* ordered In0.5Ga0.5P0.5As0.5 (space group No. 25): r2SCAN meta-GGA a-axis lattice constant 4.060 Å, cell parameter along the b axis 4.086 Å, c-axis lattice parameter 5.819 Å, mass per unit volume 4.996 g/cc, mean nearest-neighbor separation 2.456 Å, average distance d_avg from Ga to the 4 nearest atoms 2.435 Å
* O4TaTi (space group No. 109), (110) face, 4.8 Å film: r2SCAN meta-GGA (remark: doubtful: the gap is so narrow that the bands may be crossed or inverted) calculated energy band gap 0.14 eV
* Ta2NbP3 (space group C2), W substituting for Ta (site 1 of 2), 1 in 10: DFT (PBEsol) density of states within about 0.4 eV of the Fermi energy 0.196 states/eV per atom
* cubic diamond (carbon), neutral interstitial H (H_{i}), 54-atom cell: DFT (PBEsol) (remark: doubtful) net spin magnetization integrated over the cell 0.481 Bohr magnetons, maximum atom-resolved spin moment 0.059 Bohr magnetons
* LiF (space group Fm-3m), (001) surface, 16.0 Å film: DFT (PBEsol) mean nearest-neighbor separation 1.994 Å, z_max − z_min of the slab's atomic positions 14.11 Å, shortest interatomic distance 1.969 Å
* cubic vanadium carbide: DFT (PBEsol) a-axis lattice constant 4.116 Å [observed: a = 4.182 Å (NaCl type)]
* Al3PN2 (space group Cmc21): DFT-LDA calculated E_g (direct) 2.501 eV
* CNZr2 (space group No. 166), B replacing C (B_{C}), 1 in 8: DFT (PBEsol) density of states within about 0.4 eV of the Fermi energy 0.272 states/eV per atom
* AsS2Sb2 (space group No. 12): DFT (PBEsol) density of states within about 0.4 eV of the Fermi energy 0.053 states/eV per atom
* HfZr2Se6 (space group R-3), sheet, 1 layer: PET-OMat-S+D3(BJ) (machine-learned potential) formation enthalpy -1.23 eV per atom
* Ni2B (space group I4/mcm), (101) surface, 4.8 Å film: PBE+rVV10L WF 5.05 eV
* LaScO3 (space group P3m1): HSE03 calculated energy band gap 4.90 eV [observed: LaScO3 (Pnma): band gap 6.0 eV (onset of optical conductivity)]
* ordered Zr0.5Ti0.5O2 (space group No. 13), (001) face, 7.6 Å film: DFT (PBEsol) mean nearest-neighbor separation 1.927 Å, z_max − z_min of the slab's atomic positions 6.080 Å, shortest interatomic distance 1.800 Å
* w-indium nitride, (10-10) face, 15.3 Å film: HSEsol VBM depth below vacuum 5.69 eV
* AgCu2 (space group P-3m1): r2SCAN meta-GGA (remark: doubtful) density of states within about 0.4 eV of the Fermi energy 0.285 states/eV per atom
* ordered Hg0.4Zn0.6S0.8Se0.2 (space group No. 160), (11-20) face, 7.9 Å film: HSE06 hybrid DFT electron affinity χ 4.09 eV